First-principles data

KMgBi (P4/nmm) (2 GPa) was studied in RS-DDH, where its computed lowest direct bandgap equals 1.346 eV. Experiment gives KMgBi (P4/nmm) at ambient pressure a band gap of 0.02 eV (single crystal, 5.2 K, scanning tunnelling spectroscopy).
BaSrSbI (R3m) was studied in PET-OMat-S (machine-learned potential), where its C44 equals 10.27 GPa, its Poisson's ratio (Voigt–Reuss–Hill average) equals 0.266, its speed of sound (longitudinal, polycrystalline) equals 2.763 km/s, its transverse acoustic velocity v_T in polycrystalline form equals 1.560 km/s and its Debye characteristic temperature from elastic data equals 146.3 K.